Simulation summary

When V2MoRe (No. 216) is calculated with HSE06 hybrid DFT, the calculated band gap is 0.00 eV.
When K2PdPt2Te4 (Fmmm) is calculated with DFT-LDA (remark: doubtful: it relaxed to a cell whose proportions differ from the given one's by over 8%), the formation energy is -0.56 eV per atom.
We ran DFT-LDA on Rb2SrSn2Se4 (No. 12) (remark: doubtful: it includes the strain energy of another functional's geometry) and found that its formation energy is -1.06 eV per atom.
When HfNi2Cu (No. 123) is calculated with HSE06 hybrid DFT, the calculated band gap is 0.00 eV.
We ran r2SCAN meta-GGA on Fe5Ir (No. 12) and found that its density of states within about 0.2 eV of the Fermi energy is 0.509 states/eV per atom, its spin polarization near E_F is -20.32 % and its largest local magnetic moment (spin contribution) is 2.949 μ_B.
We ran DFT (PBEsol) on YAlN2 (No. 12) and found that its formation energy is -1.44 eV per atom.
When Cd3Zn4S6Se (No. 160) is calculated with PET-MAD-S 1.6 (machine-learned potential), the formation energy is -0.89 eV per atom.
We ran DFT-LDA on CdSiPBi (No. 24) and found that its θ_D from elastic constants is 228.2 K.
We ran DFT (PBEsol) on Ta5Cr (C2/m) (-2% uniaxial strain along [001]) (remark: without LO-TO splitting) and found that its highest-frequency Γ mode without LO–TO splitting is 238 cm⁻¹.
When EuPtSn2Si (I4mm) is calculated with DFT (PBEsol), the magnetization M is 1.37 Bohr magnetons per atom.
We ran DFT-LDA on iron disilicide (FeSi2) (No. 123) (biaxial ε_∥ = -1.6%, (001) plane) and found that its lowest zone-centre optic mode frequency (negative when imaginary) is 239.8 cm⁻¹.
When ScMoV4 (F-43m) is calculated with DFT-LDA, the average volume per atom is 14.3 Å3/atom.
When BeMg3SeTe3 (No. 8) is calculated with DFT-LDA (remark: doubtful: it includes the strain energy of another functional's geometry), the formation energy is -0.75 eV per atom.
When Ti4PtLi (P4/mmm) (-1.6% biaxial strain in the (110) plane) is calculated with PET-OMat-S (machine-learned potential), the elastic strain energy is 3.295 meV atom⁻¹ and the ⟨σ_∥⟩ (tension positive) is -1.956 GPa.
When CsCl-type MnPd (+1.8% [110]/[001] shear strain) is calculated with DFT (PBEsol) (remark: not the ground state; doubtful), the average Fermi velocity is 4.889 10⁵ m/s.
We ran HSE06 hybrid DFT on Ga4GeSb2Te (I-42m) and found that its formation energy is -0.25 eV per atom.
When GaAlTeSSe (No. 1) is calculated with MACE-MPA-0 (machine-learned potential), the transverse wave speed c_T in a polycrystalline solid is 2.158 km/s and the θ_D from elastic constants is 237.5 K.
When Mg2Ta2O7 (No. 12) is calculated with r2SCAN meta-GGA, the lowest zone-centre optic mode frequency (negative when imaginary) is 27.19 cm⁻¹, the average high-frequency dielectric constant is 3.316 and the n_avg (long-wavelength limit, mean over directions) is 1.821.
When LuTaS4 (No. 15) is calculated with DFT (PBEsol) (remark: doubtful: the gap is so narrow that the bands may be inverted), the conduction-band effective mass is 0.33 m₀.
We ran HSE06 hybrid DFT on CsRb2InCl6 (R3) and found that its calculated min. direct gap is 5.289 eV.
We ran MACE-MPA-0 (machine-learned potential) on TiW4 (No. 87) and found that its arithmetic mean of the Voigt and Reuss shear moduli is 116.8 GPa, its E_VRH is 309.4 GPa, its elastic stiffness coefficient c11 is 452.1 GPa, its elastic stiffness coefficient c12 is 221.8 GPa, its elastic stiffness coefficient c13 is 197.6 GPa and its elastic stiffness coefficient c33 is 503.2 GPa.
When MgZr2O5 (No. 63) is calculated with HSE06 hybrid DFT, the calculated band gap is 6.10 eV.
We ran r2SCAN meta-GGA on Ir2NiCuAl4 (No. 65) and found that its room-temperature resistivity is 9.3 μΩ-cm.
When MoSSe (No. 8) (biaxial ε_∥ = +1.5%, (100) plane) is calculated with r2SCAN+D3(BJ), the calculated band gap is 0.75 eV. Measurements on MoSSe (P3m1) find an optical gap of 1.68 eV (film, 1 layer, photoluminescence).
We ran DFT-LDA on BaNiSe3 (No. 194) and found that its density of states within about 0.2 eV of the Fermi energy is 0.789 states/eV per atom.
When Sn2SiSe6 (No. 148) is calculated with HSE06+D3(BJ), the formation energy is -0.42 eV per atom.
We ran r2SCAN+rVV10 on 2H-VSe2 (P63/mmc) and found that its average volume per atom is 20.7 Å3/atom.
We ran PBEsol+SOC on FeRu3 (No. 12) (remark: not the ground state) and found that its density of states within about 0.2 eV of the Fermi energy is 1.244 states/eV per atom, its largest local magnetic moment (spin contribution) is 2.126 μ_B and its magnitude of the largest atomic orbital magnetic moment is 0.073 μ_B.
When SrCuO2 (No. 63) is calculated with DFT-LDA (remark: doubtful: a missing or small moment may come from starting with too little spin, or none), the density of states within about 0.2 eV of the Fermi energy is 0.172 states/eV per atom.
We ran OFR2 on dolomite-type Cd0.5Mg0.5CO3 (No. 148) and found that its average volume per atom is 10.3 Å3/atom. In experiments on Cd0.5Mg0.5CO3 (R-3), the volume is 10.30 Å³/atom (diffraction).
When ordered PbS0.25Se0.5Te0.25 (No. 123) (biaxial ε_∥ = +1%, (001) plane) is calculated with HLE17, the calculated min. direct gap is 0.920 eV.
When BeCdSn2P4 (No. 82) is calculated with r2SCAN meta-GGA, the hole eff. mass (directional harmonic avg.) is 0.212 m₀.